{"compound": "Na2Ba2H3F3", "space_group": "P-4m2", "method": "PBEsol+D3(BJ)", "atomic volume [A^3/atom]": 14.3}
{"compound": "CdZn3S3Se", "space_group": "Cm", "method": "PET-MAD-S 1.6 (machine-learned potential)", "atomic volume [A^3/atom]": 21.8}
{"compound": "TaSbO5", "space_group": "Pm", "method": "MACE-MPA-0 (machine-learned potential)", "remark": "doubtful", "atomic volume [A^3/atom]": 14.2}
{"compound": "Li2NbBiSe6", "space_group": "R-3", "method": "PBEsol", "atomic volume [A^3/atom]": 22.2}
{"compound": "Li2PdO2", "space_group": "Immm", "system": "-0.75% axial strain in the [010] direction", "method": "MACE-MPA-0 (machine-learned potential)", "atomic volume [A^3/atom]": 10.8, "experimental value": "unstrained Li2PdO2 (Immm): volume = 10.41 Å³/atom (diffraction)"}
{"compound": "ordered Si0.5Ge0.5", "space_group": "P3m1", "system": "+1.5% axial strain in the [0001] direction", "method": "PW91", "atomic volume [A^3/atom]": 22.4}
{"compound": "ordered InAs0.25Sb0.75", "space_group": "R3m", "method": "PBEsol", "atomic volume [A^3/atom]": 33.0}
{"compound": "rock-salt GeSe", "space_group": "Fm-3m", "method": "r2SCAN", "atomic volume [A^3/atom]": 22.2, "experimental value": "GeSe (Pnma): volume = 22.91 Å³/atom (diffraction)"}
{"compound": "oxyvanite (trivanadium pentoxide)", "system": "(001) in-plane biaxial strain of -2%", "method": "PBEsol", "atomic volume [A^3/atom]": 9.7, "experimental value": "unstrained V3O5 (C2/c): volume = 10.17 Å³/atom (diffraction)"}
{"compound": "InGa3AlAs5", "space_group": "C2", "system": "C2 order with 50% unlike pairs", "method": "MACE-MPA-0 (machine-learned potential)", "atomic volume [A^3/atom]": 24.8}
{"compound": "rock-salt niobium carbide", "space_group": "Fm-3m", "system": "(001) in-plane biaxial strain of -0.8%", "method": "SevenNet-0 (machine-learned potential)", "atomic volume [A^3/atom]": 11.3, "experimental value": "unstrained NbC (Fm-3m): volume = 11.16 Å³/atom (diffraction)"}
{"compound": "ordered Ge0.2Si0.8C", "space_group": "I-4m2", "method": "PBE", "atomic volume [A^3/atom]": 10.8}